{"formula": "Ga5AlAs6", "sg": "C222", "xc": "GGA-PBE", "mean atomic volume [A^3/atom]": 23.7}
{"formula": "ZnHgSSe", "sg": "P3m1", "case": "at 1 GPa", "xc": "PET-OMAD-S (machine-learned potential)", "mean atomic volume [A^3/atom]": 23.4}
{"formula": "CaCu5-type LaCo5", "experimental value": "volume = 14.96 Å³/atom (diffraction)", "xc": "GGA-PBEsol", "mean atomic volume [A^3/atom]": 13.9}
{"formula": "ordered Pb2SnS2Te0.5Se0.5", "sg": "Amm2", "case": "(001)-plane biaxial strain: +0.5%", "xc": "SevenNet-0 (machine-learned potential)", "mean atomic volume [A^3/atom]": 29.5}
{"formula": "cubic LuH2", "experimental value": "volume = 10.62 Å³/atom (diffraction)", "xc": "r²SCAN", "mean atomic volume [A^3/atom]": 10.4}
{"formula": "PbHgSSe", "sg": "P4/mmm", "xc": "PET-OMat-S (machine-learned potential)", "mean atomic volume [A^3/atom]": 26.1}
{"formula": "anatase TiO2", "case": "under 9 GPa", "experimental value": "TiO2 (I41/amd) at ambient pressure: volume = 11.17 Å³/atom (diffraction)", "xc": "GGA-PBE", "mean atomic volume [A^3/atom]": 11.1}
{"formula": "BaTiS3", "sg": "R3m", "experimental value": "BaTiS3 (P63/mmc): volume = 22.92 Å³/atom (diffraction)", "xc": "GGA-PBEsol", "mean atomic volume [A^3/atom]": 21.8}
{"formula": "B1 RbH", "experimental value": "volume = 27.50 Å³/atom (diffraction)", "xc": "PET-MAD-S 1.6 (machine-learned potential)", "mean atomic volume [A^3/atom]": 26.7}
{"formula": "TaRuSb", "sg": "F-43m", "xc": "GGA-PBE", "mean atomic volume [A^3/atom]": 19.7}
{"formula": "TaSiC2", "sg": "P3m1", "xc": "PET-OMat-S (machine-learned potential)", "mean atomic volume [A^3/atom]": 12.4}
{"formula": "SiGe", "sg": "P-3m1", "case": "-1.5% uniaxial strain along [0001]", "xc": "GGA-PBEsol", "mean atomic volume [A^3/atom]": 21.2}
{"formula": "Co3Cu3In2Bi2", "sg": "Pmm2", "xc": "GGA-PBEsol", "mean atomic volume [A^3/atom]": 16.8}
{"formula": "LiOH", "sg": "P4/nmm", "case": "(001)-plane biaxial strain: +1%", "experimental value": "unstrained LiOH (P4/nmm): volume = 9.08 Å³/atom (diffraction)", "xc": "r2SCAN+D4", "mean atomic volume [A^3/atom]": 8.6}
{"formula": "PtCoNi6", "sg": "R-3m", "xc": "SevenNet-l3i5 (machine-learned potential)", "mean atomic volume [A^3/atom]": 11.5}
{"formula": "YScInN3", "sg": "P3m1", "case": "(0001)-plane biaxial strain: -3%", "xc": "PET-OMAD-S (machine-learned potential)", "mean atomic volume [A^3/atom]": 12.1}